* Y₃Ni₄Si₄ [Immm, orthorhombic]: MACE-MPA-0 (machine-learned potential) bulk modulus K 121 GPa
* Mn₅Rh [Amm2, orthorhombic]: SevenNet-0 (machine-learned potential) bulk modulus K 326 GPa
* K2InBiBr6 [R3]: GGA-PBEsol bulk modulus K 16 GPa
* Nb₅Mo₄ [P3̄m1, trigonal]: GGA-PBEsol bulk modulus K 225 GPa
* Nb3NiO8 [Cm]: MACE-MPA-0 (machine-learned potential) bulk modulus K 143 GPa
* Pd₈Mn [I4/mmm, tetragonal]: r²SCAN bulk modulus K 174 GPa
* VCu [Pm3̄m, cubic], on the lattice of VRu: r²SCAN bulk modulus K 145 GPa
* Sr2AsBr [R-3m], on the lattice of Sr2AsCl: GGA-PBEsol bulk modulus K 39 GPa
* niobium arsenide [I4₁md, tetragonal]: SevenNet-l3i5 (machine-learned potential) bulk modulus K 178 GPa; vs experiment: bulk modulus 180 GPa (tetragonal, high-pressure XRD)
* Eu₄MgIn₃ [R3̄m, rhombohedral], on the lattice of Ca4MgIn3: GGA-PBEsol bulk modulus K 44 GPa
* Rb₂Ge₃Te₅ [C2/m, monoclinic]: PET-MAD-S 1.6 (machine-learned potential) bulk modulus K 18 GPa
* nickel diselenide [P3̄m1, trigonal]: DFT-LDA bulk modulus K 86 GPa